DFT results

compound & symmetry & case & functional & remark & result & experiment \\
\hline
alpha-Zr & No. 194 & - & PET-MAD-S 1.6 (machine-learned potential) & - & volume 24 Å³ per atom & volume = 23.28 Å³/atom (diffraction) \\
InGa2AlSe4 & P3m1 & - & PBE+D4 & - & hole mass (harmonic mean over directions) 0.276 m_e & - \\
Al3B5N8 & Imm2 & at 1.5 GPa & r2SCAN & doubtful & hole mass (harmonic mean over directions) 1.496 m_e & - \\
Fe2 La1 Lu1 Mg2 & No. 62 & - & PBE & - & lattice constant a 7.483 Å; lattice constant b 4.005 Å; lattice constant c 17.14 Å & - \\
W2CoNi & Pmmm & - & r2SCAN & - & density of states within about 0.2 eV of the Fermi level 0.640 states/eV per atom; mean Fermi velocity 3.891 10⁵ m/s & - \\
Ga1 In5 N5 Sb1 & No. 156 & - & PBE & - & formation energy 0.1 eV per atom & - \\
beta-Zn2P2O7 & C2/m & - & HSE06 & - & calculated smallest direct gap 6.070 eV & - \\
In2Ga3AlSb6 & P3m1 & +4.5% shear strain between [1-100] and [11-20] & PBE & - & mean distance to the nearest neighbour 2.714 Å; shortest distance from Ga to its first shell of neighbours 2.685 Å; longest distance from Ga to its first shell of neighbours 2.761 Å & - \\
S1 Se1 Si1 & No. 156 & - & r²SCAN0 & - & calculated smallest direct gap 3.153 eV & - \\
PbBi2Se4 & - & sheet, +2% uniaxial strain in its plane, at right angles to a shortest lattice vector & PBE & - & calculated smallest direct gap 1.181 eV & - \\
Hf1 Pt1 Se6 Sn1 & No. 156 & [1$\bar{1}$00] axis strained uniaxially by -1% & PBE+D3(BJ) & - & volume 23 Å³ per atom & - \\
InS & - & sheet, on the lattice of InSe & PBEsol & - & ionization potential 6.2 eV & - \\